Formula	Space group	System	Theory	Remark	Result	experimental value
Lu3SbO7	Cmcm	-	DD-RSH-CAM with spin-orbit coupling	-	theoretical energy gap 6.03 eV	-
Y3AlO6	Cmc21	-	a fit to the RPA's screening (on r2SCAN's bands)	-	inverse screening length 1.42 Å⁻¹	-
A15 V3As	Pm-3n	-	DFT (r2SCAN)	-	net spin moment 0.00 μ_B/atom	-
BaTi6O13	P-1	-	HSE06, on the structure from r2SCANh, of the electrons alone, at long wavelengths	-	index of refraction calculated with HSE06 2.250; birefringence at the HSE06 level 0.077	-
Bi2Ga4O9	P21212	-	DFT (r2SCAN)	-	bulk modulus B 102 GPa	Bi2Ga4O9 (Pbam): bulk modulus 102 GPa (synchrotron powder XRD in diamond anvil cell)
Sc2SnTe4	C2/m	-	hybrid DFT (HSE06)	-	heat of formation -1.08 eV atom⁻¹	-
Ti3GeO8	C222	-	a calculation of effective masses (r2SCAN on HSE06's structure, without spin-orbit coupling)	-	energy separation to the next band at the valence band maximum 0.21 eV	-
Mg2PtGa	P63/mmc	(0001) slab	DFT (r2SCAN)	-	surface energy 0.87 J/m^2	-
MnIrO4	Cmmm	-	DFT (r2SCAN)	-	theoretical energy gap 0.00 eV	-
Y3IrO6	R-3	(0001) surface	DFT (r2SCAN)	-	surface energy 1.28 J/m^2	-
Mg2HgZn2Se5	I-4m2	-	DFT (r2SCAN)	-	volume 25.4 Å³ per atom	-
zinc-blende aluminum antimonide	-	-	HSEsol	-	net spin moment 0.00 μ_B/atom	-
Ti2GeO6	P-31m	-	DFT (r2SCAN)	-	heat of formation -2.69 eV atom⁻¹	-
Na8Cd	I4/mmm	(112) slab	r2SCAN+rVV10	perhaps lowered by a distortion	surface energy 0.30 J/m^2	-
PrPd2Ga	Pnma	-	DFT (r2SCAN)	-	volumetric mass density 9.05 g/cm³; decomposition energy ΔE_d (compound minus competing phases) -19 meV per atom; electronic density of states at the Fermi level N(E_F) 0.46 per eV per atom	-
BaAu2GeSe4	I222	-	an independent-particle absorption spectrum (r2SCAN, shifted to HSE06's gap)	-	theoretical absorption onset relative to the band gap 0.97 eV; birefringence at 589 nm 0.274; refractive index n (λ = 589 nm) 2.92	-